Simulation summary

## GaAl6PAs6 (Imm2)
LAK results
theoretical band gap: 2.09 eV

## Sr2ZrRuO6 (P4/mmm), initial space group P4/mmm
PBE results
magnetic moment: 0.20 μB/atom

## Si2GeO6 (C2)
rigid-ion Morse (force field) results
volume: 13.7 Å³/atom

## TlI (Fm-3m)
r2SCAN results
mean electronic relative permittivity: 5.300
long-wavelength refractive index (mean over directions): 2.302
birefringence (extraordinary less ordinary index): 0.000
experimental value: TlI (Cmcm): electronic permittivity = 7.7 (square of refractive index, labelled sodium D line), refractive index = 2.78 (at 550 nm)

## CdNiSeTe (R3m)
revTPSS results
density of states within about 0.2 eV of the Fermi level: 1.002 states/eV per atom
mean Fermi velocity: 3.716 10⁵ m/s

## titanium(III) bromide (TiBr3), ultrathin sheet
MS2 results
magnetic moment: 0.25 μB/atom

## NaCl-type calcium monotelluride, uniaxially strained by +2% along [001]
r2SCAN results
lowest optical phonon at the zone centre (negative if imaginary): 135.2 cm⁻¹

## Mg4ReN4 (P-43m)
LDA results
theoretical band gap: 0.00 eV

## LuH2Cl (P6/mmm)
PBEsol results
formation energy: -1.22 eV/atom

## Nb3Mo3CoAg (R3)
PBE results
lattice constant a: 7.149 Å
lattice constant c: 8.789 Å
density: 9.390 g/cm³
mean distance to the nearest neighbour: 2.548 Å
shortest distance from Ag to its first shell of neighbours: 2.833 Å
longest distance from Ag to its first shell of neighbours: 2.858 Å

## Ce3TaO6Cl3 (P63/m), biaxially strained by +2.4% in the (0001) plane
PBEsol results
largest spin moment on one atom: 0.663 μB
energy relative to the unstrained cell: 10.06 meV/atom
mean in-plane stress, positive in tension: 4.544 GPa

## Ta2CP (P63/mmc)
PBEsol results
bulk modulus: 256 GPa

## Ga2NAs (P-4m2), [100], [001] shear strain component = +2.25%
LDA results
energy relative to the unstrained cell: 1.793 meV/atom
shear stress: 1.569 GPa

## CuAu-ordered copper indium selenide, biaxially strained by -2% in the (001) plane
WC results
volume: 23.8 Å³/atom
experimental value: unstrained CuInSe2 (I-42d): volume = 24.29 Å³/atom (diffraction)

## PtIrGeSi (Pmn21), uniaxially strained by +1% along [010]
PBEsol results
lattice constant a: 3.587 Å
lattice constant b: 5.556 Å
lattice constant c: 6.077 Å
density: 13.38 g/cm³
mean distance to the nearest neighbour: 2.438 Å
shortest distance from Pt to its first shell of neighbours: 2.457 Å

## TaMoN2 (P-3m1)
AM05 results
formation energy: -1.00 eV/atom